{"compound": "InS", "space_group": "I4/mcm, No. 140", "method": "r2SCAN+SOC", "remark": "without LO-TO splitting", "ω_max(Γ) [cm^-1]": 339, "measured": "InS (Pnnm): highest zone-centre phonon 317.6 cm⁻¹ (single crystal, 300 K, Raman scattering)"}
{"compound": "C15 NbCo2", "space_group": "Fd-3m", "system": "-2.25% biaxial strain in the (110) plane", "method": "DFT-PBE", "electronic density of states near the Fermi level (within about 0.2 eV) [states/eV per atom]": 1.569, "E_strain [meV per atom]": 18.85, "direction-averaged in-plane stress σ_ip (positive for tension) [GPa]": -10.71}
{"compound": "RhCo", "space_group": "R-3m, No. 166", "method": "DFT (LDA)", "remark": "not the ground state", "electronic density of states near the Fermi level (within about 0.2 eV) [states/eV per atom]": 1.589, "avg. Fermi velocity v_F [10⁵ m/s]": 3.755, "degree of spin polarisation around E_F [%]": 0.72, "maximum spin magnetic moment on a single atom [μB]": 1.215, "energy difference ΔE with respect to the Cmmm phase [meV per atom]": -211.7}
{"compound": "Ga2AlBN4", "space_group": "P3m1", "method": "DFT (LDA)", "theoretical direct gap E_g,dir [eV]": 2.556}
{"compound": "AuMn", "space_group": "Pm-3m, No. 221", "method": "MACE-MPA-0 (machine-learned potential)", "remark": "not the ground state", "mean atomic volume [Å3/atom]": 16.6}
{"compound": "wurtzite CdSe", "method": "DFT-PBE", "remark": "without LO-TO splitting", "ω_max(Γ) [cm^-1]": 175}
{"compound": "NaBiO2", "space_group": "R-3m, No. 166", "system": "+1.5% biaxial strain in the (10-10) plane", "method": "DFT-PBE", "lattice strain Δd/d_0 of the (10-10) planes [%]": -0.875}
{"compound": "KTiPI", "space_group": "R3m", "method": "DFT-PBEsol", "electronic density of states near the Fermi level (within about 0.2 eV) [states/eV per atom]": 0.562, "avg. Fermi velocity v_F [10⁵ m/s]": 1.101, "degree of spin polarisation around E_F [%]": 92.38, "maximum spin magnetic moment on a single atom [μB]": 0.775}